When ordered AlP0.6As0.4 (R3m) (biaxially strained by +3% in the (0001) plane) is calculated with PET-MAD-S 1.6 (machine-learned potential), the mean atomic volume is 22.5 Å3/atom. When Sn3VS8 (Pmm2) is calculated with PBE+D3(BJ), the mean atomic volume is 20.5 Å3/atom. When 15R-zinc(II) sulfide (R3m) (biaxially strained by -2% in the (0001) plane) is calculated with DFT (PBE), the mean atomic volume is 19.6 Å3/atom. As measured, unstrained ZnS (15-layer polytype, R3m) has a volume of 19.85 Å³/atom (diffraction). When InAl2Sb2As (P3m1) is calculated with DFT (PBEsol), the mean atomic volume is 28.9 Å3/atom. When CdZnSSe (R3m) (biaxially strained by -1% in the (0001) plane) is calculated with DFT (PBEsol), the mean atomic volume is 23.1 Å3/atom. We ran MACE-MPA-0 (machine-learned potential) on LuBiAl2O6 (Fm-3m) (at 6 GPa) and found that its mean atomic volume is 10.2 Å3/atom. When ThAu (Cmcm) (biaxially strained by +3% in the (001) plane) is calculated with DFT (r2SCAN), the mean atomic volume is 26.6 Å3/atom. We ran GFN1-xTB (tight binding) on wurtzite boron monophosphide (-1.5% uniaxial strain parallel to [11-20]) and found that its mean atomic volume is 11.9 Å3/atom. In the lab, unstrained BP (F-43m) shows a volume of 11.77 Å³/atom (diffraction). We ran DFT (PBEsol) on ZrTaNb2N4 (Pmm2) (-1% biaxial strain in the (001) plane) and found that its mean atomic volume is 10.6 Å3/atom. When Ti8C5 (R-3m) (biaxially strained by +0.5% in the (11-20) plane) is calculated with DFT (PBEsol), the mean atomic volume is 12.2 Å3/atom. We ran DFT (PBEsol) on Nb2AsP (Pc) (+0.75% uniaxial strain along [001]) and found that its mean atomic volume is 16.4 Å3/atom. When zinc-blende gallium(III) nitride (+0.75% uniaxial strain parallel to [111]) is calculated with MACE-MPA-0+D3(BJ) (machine-learned potential), the mean atomic volume is 11.5 Å3/atom. Measurements on unstrained GaN (P63mc) find a volume of 11.52 Å³/atom (diffraction). We ran PET-OMat-S (machine-learned potential) on TiTaGeSi3 (C2) (under an applied pressure of 4.5 GPa) and found that its mean atomic volume is 14.5 Å3/atom. When lanthanum orthotantalate (Cmc2_1) (biaxially strained by -3.6% in the (001) plane) is calculated with MACE-MPA-0 (machine-learned potential), the mean atomic volume is 13.7 Å3/atom. Measurements on unstrained LaTaO4 (Cmc21) find a volume of 13.61 Å³/atom (diffraction). We ran DFT (r2SCAN) on CrSi2-type WAl2 (P6_222) and found that its mean atomic volume is 15.2 Å3/atom. We ran DFT (PBEsol) on BFO (R3c) (remark: not the ground state; doubtful) and found that its mean atomic volume is 11.4 Å3/atom. As measured, it has a volume of 12.47 Å³/atom (295 K, diffraction).